Simulation summary

| compound | space group | system | theory | result | experimental value |
|---|---|---|---|---|---|
| Mg7Mn2O9 | P-31m, #162 | - | r2SCAN+U | magnetic moment 0.00 μ_B/atom | - |
| Mg(CN)2 | P-43m, #215 | - | GGA-PBE | ΔEf -0.09 eV atom⁻¹ | - |
| UPdSb2 | P4/nmm, #129 | - | r²SCAN | magnetic moment 0.00 μ_B/atom | - |
| α-La2S3 | - | non-spin-polarized | GGA-PBE | calculated smallest valence-to-conduction band separation at the same k-point 1.03 eV | La2S3 (γ, Th3P4-defect structure, I-43d): optical gap = 2.8 eV |
| MnCrTi2O6 | P1, #1 | - | r2SCAN+U | cell volume per atom 10.8 Å³/atom | - |
| KOH·2H2O | Pmm2 | - | r²SCAN | cell volume per atom 9.0 Å³/atom | - |
| CrV3AsSe3 | Pm, #6 | - | r²SCAN | maximum magnetic moment on an individual atom 2.95 Bohr magnetons; spontaneous magnetization 0.00 T; ferromagnetic stabilization energy relative to the lowest competing magnetic order -150 meV per magnetic atom | - |
| Ba2Cd | P4/mmm | - | r2SCAN+rVV10 | cell volume per atom 47.7 Å³/atom | Ba2Cd (I4/mmm): volume = 46.23 Å³/atom (diffraction) |